DFT results

Task: estimate the BEEF-vdW result for Na2Zn3(SeO3)4 (C2/c).
Answer: lattice constant a 12.745 Å, lattice constant b 6.822 Å, lattice constant c 14.971 Å and cell angle β 89.93 degrees

Q: What does PBEsol give for B1 potassium fluoride?
A: The TO phonon at Γ is 179 cm⁻¹.
In the lab, it shows a zone-centre TO phonon of 190 cm⁻¹ (cubic).

Q: What does r²SCAN+D3 give for NiO (Fm-3m) (remark: D3 may have made this false)?
A: The volume is 9 Å³ per atom.
When it is measured, the volume is 9.08 Å³/atom (diffraction).

Task: estimate the HSE06 result for CuAu-I-type platinum manganese.
Answer: volume 15 Å³ per atom
Experimentally, MnPt (P4/mmm) has a volume of 13.79 Å³/atom (diffraction).